DFT results

WNbO4 (Cmmm) | DFT (PBEsol) | mass density 8.321 g/cm^3 | average distance from each atom to its closest neighbor 1.992 angstrom | cell length a 6.988 angstrom | unit-cell edge length b 7.040 angstrom | lattice parameter c 2.765 angstrom | ⟨d⟩ from the W site to its 6 NNs 2.007 angstrom
Al4PAs2Sb (P3m1) | DFT-LDA | lowest optical phonon frequency at Γ (imaginary shown as negative) 48.73 cm⁻¹
ReTe2 (P-3m1) | DFT-LDA | formation energy 0.30 eV atom⁻¹
HfZrN2 (P4/mmm), P4/mmm chemical order, 22% hetero-pairs | PW91 (remark: doubtful: it includes the strain energy of another functional's geometry) | total energy with respect to the P4mm-ordered phase 1.121 meV/atom
WSSe, sheet, -1.5% biaxial strain in its plane | CHGNet 0.3.0 (machine-learned potential) | lowest optical phonon frequency at Γ (imaginary shown as negative) 155.8 cm⁻¹
WCrO6 (Pm) | HSEsol | computed minimum direct band gap 3.756 eV
Cu2ZnSnS4 (Pmn21) | DFT-LDA | ΔE relative to I-4 9.76 meV/atom
Cs3K3O2Br2 (Fmmm) | DFT (PBE) | volume per atom 35.2 Å³ per atom
MgSiO3 (R3c) | DFT-LDA | hole conductivity effective mass (directional harmonic mean) 1.786 m₀
rock-salt SnTe (Fm-3m) | DFT (r2SCAN) | volume per atom 32.3 Å³ per atom; vs expt.: volume = 31.55 Å³/atom (diffraction)
HfZrO4 (P-4m2) | DFT (PBE) | computed energy band gap 4.34 eV
berlinite (AlPO4) (P3221) | rSCAN | computed minimum direct band gap 6.610 eV
Cr2GeO4F2 (Pnma), using the V2GeO4F2 cell parameters | r²SCAN+rVV10 | electron band mass 1.45 m₀
W2Mo2STe7 (Pm), uniaxially strained by +2% along [100] | DFT-LDA | electron band mass 0.65 m₀
MoN (P63/mmc), +0.8% isotropic strain within the (0001) plane | PET-OMat-S (machine-learned potential) | strain energy per atom 2.718 meV/atom | ⟨σ∥⟩ (tension positive) 5.342 GPa
beta-Cu2HgI4, +2.4% biaxial strain parallel to (100), zero out-of-plane strain | DFT (r2SCAN) | electron band mass 0.25 m₀
SnCdS2 (Cm) | MACE-MPA-0+D3(BJ) (machine-learned potential) (remark: doubtful) | formation energy -0.53 eV atom⁻¹
Ti3TaSi4 (Pmmm) | DFT-LDA | DOS near EF (about ±0.2 eV) 0.556 states/eV per atom
SC16 GaAs (Pa-3), external pressure of 4 GPa | hybrid DFT (HSE06) | computed minimum direct band gap 0.178 eV; vs expt.: GaAs (sphalerite, F-43m) at ambient pressure: band gap = 1.43 eV (at Γ)
Hf4PtSi3 (Pm) | DFT (PBE) | mass density 11.50 g/cm^3 | average distance from each atom to its closest neighbor 2.607 angstrom | cell length a 5.314 angstrom | unit-cell edge length b 3.810 angstrom | lattice parameter c 7.084 angstrom | interaxial angle β in the conventional cell 90.24 degrees
Ca2CrO3F (P4/nmm) | PBE+U | cell length a 3.883 angstrom | lattice parameter c 11.99 angstrom
MgTe (F-43m) | GLLB-SC | computed minimum direct band gap 4.529 eV; vs expt.: band gap = 3.5 eV (quoted in the Experimental column of Table 1)
Cd2Zn3S4Se (R3m) | revPBE+D3(BJ) | electron band mass 0.15 m₀
Sc2Ni2In (P4/mbm) | SevenNet-0 (machine-learned potential) | volume per atom 17.2 Å³ per atom